Computed values

Pd5CuAu4 (P4/mmm) / r2SCAN / average volume per atom 15.6 Å³/atom
CaSnVF6 (P-31c) / r²SCAN+U / average volume per atom 15.5 Å³/atom
Lu2GeO5 (Pnma) / r2SCAN / average volume per atom 12.4 Å³/atom
Rb3Y2NpSe6 (C2/m) / r²SCAN+rVV10 / average volume per atom 30.8 Å³/atom
FeSeS (Pmn21) / r2SCAN / average volume per atom 14.9 Å³/atom
CaNiPt3B (Cmmm) / r2SCAN / average volume per atom 15.4 Å³/atom
YIrPtSi2 (P4/nmm) / r2SCAN / average volume per atom 16.8 Å³/atom
GdPt2Si2 (P4/nmm) / r2SCAN / average volume per atom 17.3 Å³/atom; vs measured: volume 17.17 Å³/atom (diffraction)